Calculated properties

With PET-OMat-S (machine-learned potential), we obtain for BiTaMg (P4/nmm, no. 129) a volume per atom of 22.9 A^3/atom.
Calculations on ZrCu2Te3 (Imm2, no. 44) with DFT-HSE06 yield a volume per atom of 29.3 A^3/atom.
Calculations on NiCoSi (Pnma, no. 62) (pressure: 15 GPa) with GFN1-xTB (tight binding) (remark: doubtful: it relaxed to a cell whose proportions differ from the given one's by over 8%) yield a volume per atom of 10.5 A^3/atom.
With DFT-PBEsol, we obtain for RhC6N6H3 (P-31m, no. 162) (-2.4% isotropic strain within the (0001) plane) a volume per atom of 13.4 A^3/atom.
Calculations on HfLi2Cs2S4 (C222, no. 21) with DFT-HSE06 yield a volume per atom of 29.2 A^3/atom.
With DFT-PBEsol, we obtain for Ni2Mo3Ru3 (P4mm, no. 99) a volume per atom of 13.4 A^3/atom.
Calculations on Pd6MnTa (P4/mmm, no. 123) with DFT-PBEsol yield a volume per atom of 14.7 A^3/atom.
Calculations on Ag2Au2Ti7Zr (I4mm, no. 107) (+1.5% isotropic strain within the (001) plane) with SevenNet-l3i5 (machine-learned potential) yield a volume per atom of 17.9 A^3/atom.
Calculations on TiW4TaN6 (P-6m2, no. 187) with DFT-PBEsol yield a volume per atom of 10.1 A^3/atom.
Calculations on La4PSbAs2 (Cmmm, no. 65) with DFT-PBEsol yield a volume per atom of 29.2 A^3/atom.
With MACE-MPA-0 (machine-learned potential), we obtain for cubic potassium tantalate (-1% isotropic strain within the (110) plane) a volume per atom of 12.9 A^3/atom. In the lab, unstrained KTaO3 (Pm-3m) shows a volume of 12.69 Å³/atom (298 K, diffraction).
Calculations on In4GaP4Sb (R3m) with DFT-r2SCAN yield a volume per atom of 26.4 A^3/atom.